Computed values

1. MgLi2SiTe4 (I-42m, no. 121): PET-OMat-S (machine-learned potential) formation enthalpy -0.6 eV per atom
2. Sr2Pb2SiGe (Imma), on the lattice of Sr2Ca2SiGe: PBEsol mean nearest-neighbor separation 3.110 angstrom, mean distance between the lead site and the 4 closest atoms 3.070 angstrom
3. Zr6PdSe2 (zirconium palladium selenide) (P-62m, no. 189), under an applied pressure of 15 GPa: r2SCAN ΔV/V0 -9.229 %
4. TaNb2MoS8 (tantalum niobium molybdenum sulfide) (Pmm2, no. 25), under an applied pressure of 1.5 GPa: r²SCAN+D3(BJ) cell parameter a 3.277 angstrom, b lattice parameter 11.96 angstrom, c-axis length 5.684 angstrom, crystallographic density Dx 5.363 g/cc, mean nearest-neighbor separation 2.437 angstrom, shortest S–neighbor distance in the first coordination shell 2.420 angstrom
5. MgHgPb2P4 (I-4), on the lattice of MgHgSn2P4: PET-OMAD-S (machine-learned potential) single-crystal elastic constant C44 28.46 GPa, Poisson's ratio (Hill) 0.370, polycrystalline longitudinal elastic wave velocity vl 3.876 km/s, speed of sound (shear waves, polycrystal) 1.760 km/s, elastic Debye temperature θD 202.5 K
6. C3H6O (P21/c, no. 14), under an applied pressure of 1.5 GPa: r²SCAN+rVV10 harmonic mean of the directional hole effective masses 4.718 m0
7. intermetallic GaAlBi2 (Cm, no. 8): PBEsol crystallographic density Dx 6.700 g/cc, mean nearest-neighbor separation 2.743 angstrom
8. ZnWSe4 (zinc tungsten selenide) (Cc, no. 9): PBEsol ΔE vs. P2/c order -38.57 meV/atom
9. intermetallic Ta2MoRu8Ni (P3m1, no. 156), using the Ta2MoCo8Ni cell parameters: PBEsol DOS within ~0.4 eV of EF 0.860 states/eV per atom
10. PbLa2Nb2O9 (I4/mmm): PBEsol me* 0.43 m0
11. C14H8Se2 (P21/c, no. 14), biaxially strained by +2% in the (100) plane, cell otherwise fixed: HSE06+D3(BJ) theoretical electronic band gap 3.2 eV
12. cubic lanthanum gallate: SCAN theoretical minimum direct energy gap 4.097 eV; vs experimental value: LaGaO3 (Pnma): band gap = 4.4 eV
13. intermetallic YGa3 (Pm-3m, no. 221), biaxially strained by -3% in the (001) plane: PBEsol average volume per atom 18 Å³ per atom
14. Hf3Mo2C3N2 (I4/mmm): SevenNet-0 (machine-learned potential) single-crystal elastic constant C44 41.11 GPa, Poisson's ratio (Hill) 0.366, polycrystalline longitudinal elastic wave velocity vl 5.532 km/s, speed of sound (shear waves, polycrystal) 2.540 km/s, elastic Debye temperature θD 376.1 K
15. LiGaMn2O6 (lithium gallium manganese oxide) (R3, no. 146), magnetic moments reversed on every other (0001) plane: r²SCAN0 theoretical electronic band gap 3.8 eV
16. Hf2SSeTe2 (Pmm2, no. 25), under an applied pressure of 1 GPa: HSEsol theoretical electronic band gap 0.0 eV
17. TiV3O8 (titanium vanadium oxide) (Pm, no. 6), +3.6% shear deformation between [100] and [010]: HSEsol theoretical electronic band gap 2.0 eV
18. TiSn2PtS8 (Cm), at 1 GPa: r²SCAN+rVV10 distance from platinum to the furthest atom in its first coordination sphere 2.396 angstrom, ΔV/V0 -3.019 %
19. Sr2CdGeN (P21/m), -1% biaxial strain in the (001) plane: HSE06 theoretical electronic band gap 0.0 eV
20. CSe2 (P42/mnm), at 0.5 GPa: rVV10 (remark: without LO-TO splitting) ω_max(Γ) 1227 cm^-1
21. C4H4I2HgN2 (C2/c, no. 15): DD-PBE0 theoretical minimum direct energy gap 3.587 eV
22. Zr3Mn2Pd (P4/mmm): LAK theoretical electronic band gap 0.0 eV
23. Ge3Se4 (C2/m): PET-OMAD-S (machine-learned potential) average volume per atom 22 Å³ per atom
24. Ba6HfZr3O14 (barium hafnium zirconium oxide) (Amm2, no. 38): M06 theoretical minimum direct energy gap 5.619 eV
25. LiFeBr2I2 (C2), -0.75% biaxial strain in the (001) plane: PBEsol average volume per atom 33 Å³ per atom
26. intermetallic ZnGa3 (P4/mmm, no. 123), uniaxial strain ∥ [110]: +0.5%: AM05 DOS within ~0.2 eV of EF 0.397 states/eV per atom, average Fermi velocity 11.84 10⁵ m/s
27. CsSiN (P4/nmm): PBEsol mean clamped-ion dielectric constant 3.750, orientationally averaged refractive index in the long-wavelength limit 1.936, ne − no 0.072
28. Al2PAs (P-4m2): HSE06 theoretical electronic band gap 1.9 eV
29. Ba4CuO5 (I4/m): PBEsol average volume per atom 18 Å³ per atom
30. WCr2PtC (tungsten chromium platinum carbide) (P4/mmm, no. 123), biaxially strained by +0.5% in the (001) plane: SevenNet-l3i5 (machine-learned potential) E_strained − E_unstrained 0.957 meV/atom, mean in-plane stress (negative in compression) 2.425 GPa
31. CsHgInCl6 (cesium mercury indium chloride) (P312, no. 149): PET-OMat-S (machine-learned potential) average volume per atom 36 Å³ per atom
32. Ca10N4SeS3 (P1, no. 1): PBEsol elastic Debye temperature θD 411.8 K